First-principles data

## Ga6Te2Se3S [P3m1]
r2SCAN+D3(BJ) results
elastic constant C13: 10.12 GPa
elastic constant C33: 34.78 GPa
elastic constant C44: 10.00 GPa
Poisson's ratio (Hill average): 0.235

## GeF4 [C2/c]
r2SCAN+D3(BJ) results
volume: 13.5 Å³/atom
measured: GeF4 (I-43m): volume = 16.50 Å³/atom (diffraction)

## V6Cu3Ag intermetallic [Amm2], +2% biaxial strain parallel to (100), zero out-of-plane strain
GGA-PBEsol results
density of states within about 0.2 eV of the Fermi level: 0.837 states/eV per atom
energy relative to the unstrained cell: 12.55 meV/atom
mean in-plane stress, positive in tension: 7.418 GPa

## Ag2Te3 [Fdd2]
MACE-MPA-0 (machine-learned potential) results
lowest optical phonon at the zone centre (negative if imaginary): 15.52 cm⁻¹

## MnGa2SbO8 [Cmmm]
PET-OMat-S (machine-learned potential) results
volume: 10.8 Å³/atom

## zinc metasilicate (ZnSiO3) [R32], -1.5% biaxial strain parallel to (0001), zero out-of-plane strain
r²SCAN results
remark: doubtful
hole mass (harmonic mean over directions): 1.274 m_e

## CoNi4Ru2Ge4 (cobalt nickel ruthenium germanide) [P3m1]
PET-OMat-S (machine-learned potential) results
remark: without LO-TO splitting
top optical phonon: 281 cm-1

## MnP-type molybdenum monoarsenide [Pnma]
PBEsol+DMFT results
largest lasting moment of a d shell in the paramagnet: 0.155 μB
largest instantaneous moment of a d shell: 1.760 μB
mass enhancement of the quasiparticles: 1.141

## FeCo5Li2 intermetallic [I4/mmm], uniaxial strain ∥ [100]: -2.4%
GGA-PBEsol results
density of states within about 0.2 eV of the Fermi level: 1.007 states/eV per atom
spin polarisation near the Fermi level: -65.15 %
largest spin moment on one atom: 2.474 μB
energy relative to the unstrained cell: 3.359 meV/atom
uniaxial stress, positive in tension: -4.054 GPa

## C18H8B2N4O4 [P-1], at 1 GPa
CHGNet 0.3.0+D3(BJ) (machine-learned potential) results
remark: without LO-TO splitting
top optical phonon: 3271 cm-1

## TiRu4Al3 [P4/mmm]
r²SCAN results
volume: 13.6 Å³/atom

## BaGe3Te4 [Pm], -0.75% (100) biaxial strain
GLLB-SC results
hole mass (harmonic mean over directions): 0.368 m_e

## Y2Pt2In intermetallic [Immm]
PET-OMat-S (machine-learned potential) results
bulk modulus: 102 GPa

## NiRh2Ge3 [P-3m1]
PET-OMat-S (machine-learned potential) results
shear modulus (Hill average): 5.81 GPa
Young's modulus (Hill average): 17.18 GPa
elastic constant C11: 183.5 GPa
elastic constant C12: 150.2 GPa
elastic constant C13: 137.7 GPa
elastic constant C33: 124.5 GPa

## ZrVCu2Pb4 intermetallic [P4mm]
GGA-PBEsol results
elastic constant C44: -6.04 GPa
largest spin moment on one atom: 2.466 μB

## iridium tetrafluoride (IrF4) [Fdd2], pressure: 7.5 GPa
r²SCAN results
volume: 11.3 Å³/atom